Calculated properties

rhombohedral Zr2Fe2AsI (R3m), 2.5 GPa by MACE-MPA-0 (machine-learned potential) => volume 16.9 A^3/atom
half-Heusler TiCoAs (F-43m), at 2.5 GPa by PET-OMat-S (machine-learned potential) => volume 14.5 A^3/atom
orthorhombic Pb2SnTiO6 (lead tin titanium oxide) (Amm2), (001)-plane biaxial strain: -0.5% by PET-OMAD-S (machine-learned potential) => volume 13.0 A^3/atom
trigonal Ga6AsN5 (P31m) by MACE-MPA-0+D3(BJ) (machine-learned potential) => volume 13.0 A^3/atom
hexagonal SiC (P63mc), (0001)-plane biaxial strain: +0.5% by Tersoff (force field) => volume 10.4 A^3/atom; vs experimental value: unstrained SiC (R3m): volume = 10.33 Å³/atom (diffraction)
orthorhombic HfZrO4 (hafnium zirconium oxide) (Pmmn) by DFT (PBE) => volume 11.4 A^3/atom
orthorhombic Li2HOI (Pnma) by DFT (PBEsol) => volume 18.7 A^3/atom; vs experimental value: volume = 19.12 Å³/atom (diffraction)
BaSrTi2O6 (Cm), -1.5% uniaxial strain along [010] by SevenNet-0+D3(BJ) (machine-learned potential) => volume 12.5 A^3/atom
monoclinic SnSi7 (tin silicide) (Pm), (001)-plane biaxial strain: -1% by DFT (PBE) => volume 21.8 A^3/atom
hexagonal Be2TaVB2 (beryllium tantalum vanadium boride) (P-6m2) by DFT (PBEsol) => volume 9.1 A^3/atom
orthorhombic GeSiO4 (Imm2), 2.5 GPa by r2SCAN meta-GGA => volume 17.6 A^3/atom
cubic CuGa2O4 (copper gallium oxide) (Fd-3m) by DFT (PBE) (remark: not the ground state) => volume 10.8 A^3/atom
α-quartz SiO2 (P3121) by DFT (PBE) => volume 13.0 A^3/atom; vs experimental value: volume = 12.57 Å³/atom (diffraction)
orthorhombic TiWO5 (titanium tungsten oxide) (Amm2) by r2SCAN meta-GGA => volume 12.9 A^3/atom
In2NCl (R3m) by PBE+D3(BJ) => volume 22.3 A^3/atom
Na3Bi (Fm-3m) by PBE+D3(BJ) => volume 27.2 A^3/atom
InBN2 (R3m) by DFT (PBEsol) => volume 10.4 A^3/atom
rhombohedral MgSiN2 (R-3m) by PET-OMat-S+D3(BJ) (machine-learned potential) => volume 8.3 A^3/atom
orthorhombic SiS2 (Ibam) by PET-OMAD-S+D3(BJ) (machine-learned potential) => volume 22.2 A^3/atom; vs experimental value: volume = 24.65 Å³/atom (diffraction)
Ag10Cu2Sn3Sb (Pm) by r2SCAN meta-GGA => volume 18.2 A^3/atom
NiCuAl (F-43m) by RPBE => volume 14.8 A^3/atom
cubic KCaF3 (potassium calcium fluoride) (Pm-3m) by DFT (PBEsol) => volume 17.2 A^3/atom
tetragonal PbAlAsSe (P4/mmm) by DFT (PBE) => volume 24.5 A^3/atom
monoclinic SnGe2N4 (P21/m), (100)-plane biaxial strain: -0.5% by MACE-MPA-0 (machine-learned potential) => volume 14.0 A^3/atom